First-principles data

LAK gives ScYGaN3 (scandium yttrium gallium nitride) (P3m1, No. 156) a hole mass (harmonic mean over directions) of 0.753 m_e.
revPBE+D3(BJ) predicts that wurtzite ZnS (P63mc, No. 186) (+3% biaxial strain in the (0001) plane, other dimensions held) has a hole mass (harmonic mean over directions) of 0.401 m_e, an energy relative to the unstrained cell of 18.55 meV/atom and a mean in-plane stress, positive in tension of 4.796 GPa. Measurements on unstrained ZnS (P63mc) find a hole mass of 0.49 m_e (in the basal plane, top).
PBEsol gives zinc blende GaAs (-3% biaxial strain in the (111) plane) a hole mass (harmonic mean over directions) of 0.091 m_e, a shear modulus (Hill average) of 44.35 GPa, a Young's modulus (Hill average) of 113.4 GPa, an energy relative to the unstrained cell of 23.00 meV/atom and a mean in-plane stress, positive in tension of -5.506 GPa. Measurements on unstrained GaAs (F-43m) find a shear modulus of 46.6 GPa and a Young's modulus of 118 GPa. Measurements on unstrained GaAs (zincblende, F-43m) find a hole mass of 0.48 m_e (298 K).
LDA predicts that B1 MgSe has a hole mass (harmonic mean over directions) of 0.341 m_e, a shear modulus (Hill average) of 47.34 GPa, a Young's modulus (Hill average) of 115.7 GPa, an elastic constant C11 of 136.4 GPa and an elastic constant C12 of 35.96 GPa.
PBE gives TlYS2 (thallium yttrium sulfide) (R-3m, No. 166) a hole mass (harmonic mean over directions) of 0.317 m_e.
PBEsol gives zinc blende CdSe (+0.8% biaxial strain in the (111) plane) a hole mass (harmonic mean over directions) of 0.142 m_e, an energy relative to the unstrained cell of 0.769 meV/atom and a mean in-plane stress, positive in tension of 0.676 GPa. When unstrained CdSe (P63mc) is measured, the hole mass is 0.6 m_e (density-of-states).
BLYP gives AlBaGeH (P3m1, No. 156) (-2% biaxial strain in the (0001) plane) (remark: doubtful) a hole mass (harmonic mean over directions) of 0.175 m_e.
rSCAN gives HfSiC2 (R3m, No. 160) (+1% uniaxial strain along [0001]) (remark: doubtful) a hole mass (harmonic mean over directions) of 1.122 m_e.